DFT results

PBEsol gives BeZn2S2Se (space group P3m1, trigonal) a unit cell dimension a of 3.736 Å, a c-axis length of 9.210 Å, a mass density of 4.218 g cm⁻³, an average nearest-neighbor distance of 2.231 Å, a minimum distance from Zn to its nearest neighbors of 2.303 Å and a distance from zinc to the furthest atom in its first coordination sphere of 2.419 Å. PBE+D3(BJ) gives 2H-SnS2 (space group P-3m1) (at 1.5 GPa) a unit cell dimension a of 3.649 Å, a c-axis length of 5.590 Å, a mass density of 4.709 g cm⁻³, an average nearest-neighbor distance of 2.573 Å, a minimum distance from Sn to its nearest neighbors of 2.573 Å and a distance from tin to the furthest atom in its first coordination sphere of 2.573 Å. In experiments on SnS2 (berndtite, P-3m1) at ambient pressure, the density is 4.5 g/cm³ (synthetic). In experiments on SnS2 (hexagonal, P-3m1) at ambient pressure, a = 3.648, c = 5.899 Å. PBEsol predicts that epsilon-iron monosilicide (pressurized to 4 GPa) has a unit cell dimension a of 4.383 Å, a mass density of 6.623 g cm⁻³, an average nearest-neighbor distance of 2.251 Å, a minimum distance from Fe to its nearest neighbors of 2.251 Å, a distance from iron to the furthest atom in its first coordination sphere of 2.689 Å and a change in cell volume of -1.586 %. Measurements on FeSi (B20, P213) at ambient pressure find a = 4.517 Å. Measurements on FeSi (P213) at ambient pressure find a density of 6.1 g/cm³ (300 K). PBEsol predicts that TlBiS2 (space group R-3m) has a unit cell dimension a of 4.084 Å, a c-axis length of 21.71 Å, a mass density of 7.584 g cm⁻³ and an average nearest-neighbor distance of 2.904 Å. Experiment gives it a = 4.104, c = 21.93 Å (X-ray diffraction). PBEsol predicts that purple plague (AuAl2) (space group Fm-3m) has a unit cell dimension a of 6.003 Å, a mass density of 7.704 g cm⁻³ and an average nearest-neighbor distance of 2.599 Å. In the lab, it shows a = 6 Å (fluorite, 298 K) and a density of 7.71 g/cm³ (fcc, X-ray density from lattice constant). PBEsol gives LaAl2Ge2 (space group P-3m1, trigonal) a unit cell dimension a of 4.282 Å, a c-axis length of 6.931 Å, a mass density of 5.102 g cm⁻³, an average nearest-neighbor distance of 2.662 Å, a minimum distance from La to its nearest neighbors of 3.095 Å and a distance from lanthanum to the furthest atom in its first coordination sphere of 3.095 Å. When it is measured, a = 4.297, c = 7.013 Å (diffraction). PBEsol gives NaCl-type scandium monosulphide a unit cell dimension a of 5.145 Å, a mass density of 3.756 g cm⁻³, an average nearest-neighbor distance of 2.572 Å, a minimum distance from S to its nearest neighbors of 2.572 Å and a distance from sulfur to the furthest atom in its first coordination sphere of 2.572 Å. As measured, it has a = 5.19 Å (NaCl type, 298 K) and a density of 3.59 g/cm³ (pycnometry). PBEsol predicts that elemental thallium (space group Im-3m, cubic) has a unit cell dimension a of 3.853 Å, a mass density of 11.87 g cm⁻³ and an average nearest-neighbor distance of 3.336 Å. Experimentally, Tl (Im-3m) has a = 3.879 Å (β, cI2, above 230 °C) and a density of 11.75 g/cm³ (β, bcc, high-temperature phase, actual measurement temperature unclear). PBEsol gives InAl2P2As (space group I-4m2, tetragonal) a unit cell dimension a of 4.010 Å, a c-axis length of 17.02 Å, a mass density of 3.709 g cm⁻³, an average nearest-neighbor distance of 2.422 Å, a minimum distance from P to its nearest neighbors of 2.387 Å and a distance from phosphorus to the furthest atom in its first coordination sphere of 2.529 Å. PBEsol predicts that Ga2AlN3 (space group P3m1, trigonal) has a unit cell dimension a of 3.152 Å, a c-axis length of 7.719 Å, a mass density of 5.212 g cm⁻³, an average nearest-neighbor distance of 1.918 Å, a minimum distance from Al to its nearest neighbors of 1.889 Å and a distance from aluminum to the furthest atom in its first coordination sphere of 1.914 Å. PBEsol predicts that NaMgAs (space group P4/nmm) (-2% biaxial strain in the (001) plane) has a unit cell dimension a of 4.288 Å, a c-axis length of 7.202 Å, a mass density of 3.065 g cm⁻³, an average nearest-neighbor distance of 2.772 Å, a minimum distance from Na to its nearest neighbors of 2.977 Å and a distance from sodium to the furthest atom in its first coordination sphere of 3.595 Å. Measurements on unstrained NaMgAs (P4/nmm) find a = 4.422, c = 7.138 Å (diffraction). PBEsol predicts that niccolite (nickel monoarsenide) has a unit cell dimension a of 3.600 Å, a c-axis length of 4.940 Å, a mass density of 8.003 g cm⁻³, an average nearest-neighbor distance of 2.418 Å, a minimum distance from As to its nearest neighbors of 2.418 Å and a distance from arsenic to the furthest atom in its first coordination sphere of 2.418 Å. In the lab, it shows a = 3.619, c = 5.035 Å (NiAs type) and a density of 8 g/cm³ (niccolite). PBEsol predicts that B2 MgAg (space group Pm-3m, cubic) has a unit cell dimension a of 3.282 Å, a mass density of 6.208 g cm⁻³ and an average nearest-neighbor distance of 2.842 Å. Experiment gives it a = 3.28 Å (diffraction) and a density of 6.05 g/cm³ (beta', single crystal, 250 K). r²SCAN gives IrAl3 (space group P6_3/mmc, hexagonal) a unit cell dimension a of 4.270 Å, a c-axis length of 7.746 Å, a mass density of 7.418 g cm⁻³, an average nearest-neighbor distance of 2.509 Å, a minimum distance from Al to its nearest neighbors of 2.465 Å and a distance from aluminum to the furthest atom in its first coordination sphere of 2.796 Å. Experiment gives IrAl3 (P63/mmc) c = 7.756 Å (Na3As type). PBEsol predicts that NaCl-type calcium monosulfide (pressurized to 2 GPa) has a unit cell dimension a of 5.575 Å, a mass density of 2.766 g cm⁻³, an average nearest-neighbor distance of 2.787 Å, a minimum distance from Ca to its nearest neighbors of 2.787 Å, a distance from calcium to the furthest atom in its first coordination sphere of 2.787 Å and a change in cell volume of -3.006 %. In experiments on CaS (Fm-3m) at ambient pressure, a = 5.689 Å (powder, X-ray diffraction). In experiments on CaS (oldhamite, cubic, Fm-3m) at ambient pressure, the density is 2.59 g/cm³. PBEsol predicts that GaAlN2 (space group I-42d, tetragonal) has a unit cell dimension a of 4.434 Å, a c-axis length of 8.883 Å, a mass density of 4.744 g cm⁻³ and an average nearest-neighbor distance of 1.906 Å. PBEsol predicts that marcasite-type iron diselenide has a unit cell dimension a of 4.725 Å, a length of lattice vector b of 5.694 Å, a c-axis length of 3.549 Å, a mass density of 7.436 g cm⁻³, an average nearest-neighbor distance of 2.330 Å and a minimum distance from Se to its nearest neighbors of 2.330 Å. As measured, it has a = 4.789, b = 5.777, c = 3.579 Å (148 K, diffraction, on the paper's own axes) and a density of 7.134 g/cm³ (ferroselite, 298 K, X-ray cell volume). PBEsol gives zinc-blende cadmium(II) telluride a unit cell dimension a of 6.470 Å, a mass density of 5.887 g cm⁻³, an average nearest-neighbor distance of 2.801 Å, a minimum distance from Cd to its nearest neighbors of 2.801 Å and a distance from cadmium to the furthest atom in its first coordination sphere of 2.801 Å. Experimentally, CdTe (F-43m) has a = 6.48 Å (zincblende, 300 K) and a density of 5.86 g/cm³ (300 K). PBEsol gives tetragonal platinous sulfide (pressurized to 6 GPa) a unit cell dimension a of 3.402 Å, a c-axis length of 6.073 Å, a mass density of 10.73 g cm⁻³, an average nearest-neighbor distance of 2.280 Å, a minimum distance from Pt to its nearest neighbors of 2.280 Å and a distance from platinum to the furthest atom in its first coordination sphere of 2.280 Å. In the lab, PtS (P42/mmc) at ambient pressure shows a density of 10.1 g/cm³. In the lab, PtS (cooperite, P42/mmc) at ambient pressure shows a = 3.47, c = 6.11 Å (298 K, X-ray diffraction). PBEsol gives B2 TiRu a unit cell dimension a of 3.046 Å, a mass density of 8.755 g cm⁻³ and an average nearest-neighbor distance of 2.638 Å. In experiments on TiRu (Pm-3m), a = 3.067 Å (B2). PBEsol gives 4H-ZnS (space group P63mc) a unit cell dimension a of 3.787 Å, a c-axis length of 12.40 Å, a mass density of 4.204 g cm⁻³ and an average nearest-neighbor distance of 2.320 Å. As measured, ZnS (P63mc) has a = 3.814, c = 12.46 Å (4H). As measured, ZnS (phase not stated) has a density of 4.079 g/cm³ (300 K). rev-vdW-DF2 predicts that CdCl2-type cadmium dibromide has a unit cell dimension a of 4.008 Å, a c-axis length of 18.85 Å, a mass density of 5.172 g cm⁻³, an average nearest-neighbor distance of 2.802 Å, a minimum distance from Cd to its nearest neighbors of 2.802 Å and a distance from cadmium to the furthest atom in its first coordination sphere of 2.802 Å. Experimentally, CdBr2 (R-3m) has a = 3.965, c = 18.7 Å (trigonal) and a density of 5.19 g/cm³ (298 K). PBEsol predicts that zinc-blende copper monochloride (space group F-43m, cubic) has a unit cell dimension a of 5.296 Å, a mass density of 4.428 g cm⁻³, an average nearest-neighbor distance of 2.293 Å and a Cl–neighbour distance averaged over the 4 closest atoms of 2.293 Å. Experimentally, it has a = 5.416 Å (nantokite) and a density of 4.136 g/cm³ (zincblende). r²SCAN gives Nowotny–Juza lithium zinc nitride a unit cell dimension a of 4.868 Å, a mass density of 4.972 g cm⁻³ and an average nearest-neighbor distance of 2.108 Å. In the lab, LiZnN (F-43m) shows a = 4.877 Å (fluorite type) and a density of 4.61 g/cm³ (antifluorite type). r²SCAN predicts that NbMoRuC (space group P-6m2) has a unit cell dimension a of 3.025 Å, a c-axis length of 13.44 Å, a mass density of 9.415 g cm⁻³ and an average nearest-neighbor distance of 2.283 Å. PBEsol gives CoNiSi4 (space group P4/mmm, tetragonal) a unit cell dimension a of 3.774 Å, a c-axis length of 5.324 Å, a mass density of 5.035 g cm⁻³ and an average nearest-neighbor distance of 2.301 Å. PBEsol predicts that LaNi2Si2 (space group I4/mmm, tetragonal) has a unit cell dimension a of 4.072 Å, a c-axis length of 9.572 Å, a mass density of 6.539 g cm⁻³ and an average nearest-neighbor distance of 2.487 Å. Experiment gives LaNi2Si2 (I4/mmm) a = 4.112, c = 9.712 Å (polycrystal, Guinier powder X-ray diffraction). PBEsol gives CuAu-type InGaP2 ((001) in-plane biaxial strain of +3%) a unit cell dimension a of 4.105 Å, a c-axis length of 5.509 Å, a mass density of 4.409 g cm⁻³, an average nearest-neighbor distance of 2.442 Å, a minimum distance from Ga to its nearest neighbors of 2.409 Å and a distance from gallium to the furthest atom in its first coordination sphere of 2.409 Å. PBEsol predicts that elemental barium (space group Im-3m, cubic) (-2.4% axial strain in the [111] direction) has a unit cell dimension a of 4.847 Å, a mass density of 4.006 g cm⁻³, an average nearest-neighbor distance of 4.126 Å, a minimum distance from Ba to its nearest neighbors of 4.126 Å, a distance from barium to the furthest atom in its first coordination sphere of 4.221 Å and a ⟨ε_⊥⟩ of 0.120 %. When unstrained Ba (Im-3m) is measured, the density is 3.6 g/cm³ (298 K, from structural data). When unstrained Ba (bcc, Im-3m) is measured, a = 5 Å. r²SCAN predicts that rock-salt caesium fluoride (space group Fm-3m, cubic) (pressurized to 6 GPa) has a unit cell dimension a of 5.715 Å, a mass density of 5.406 g cm⁻³, an average nearest-neighbor distance of 2.857 Å, a minimum distance from F to its nearest neighbors of 2.857 Å, a distance from fluorine to the furthest atom in its first coordination sphere of 2.857 Å and a change in cell volume of -14.21 %. Experiment gives CsF (Fm-3m) at ambient pressure a density of 4.64 g/cm³ (single crystal). Experiment gives CsF (NaCl structure, Fm-3m) at ambient pressure a = 6.014 Å (298 K). PBEsol predicts that diberyllium carbide (space group Fm-3m, cubic) (pressurized to 5 GPa) has a unit cell dimension a of 4.277 Å, a mass density of 2.550 g cm⁻³, an average nearest-neighbor distance of 1.852 Å, a minimum distance from Be to its nearest neighbors of 1.852 Å, a distance from beryllium to the furthest atom in its first coordination sphere of 1.852 Å and a change in cell volume of -2.290 %. Experiment gives Be2C (Fm-3m) at ambient pressure a density of 2.44 g/cm³ (X-ray). Experiment gives Be2C (fluorite type, Fm-3m) at ambient pressure a = 4.342 Å. PBEsol predicts that NiAs-type SnCu (space group P63/mmc) (at 6 GPa) has a unit cell dimension a of 4.043 Å, a c-axis length of 4.884 Å, a mass density of 8.753 g cm⁻³, an average nearest-neighbor distance of 2.538 Å, a minimum distance from Sn to its nearest neighbors of 2.635 Å and a distance from tin to the furthest atom in its first coordination sphere of 2.635 Å. Measurements on SnCu (NiAs type, P63/mmc) at ambient pressure find a = 4.198, c = 5.096 Å.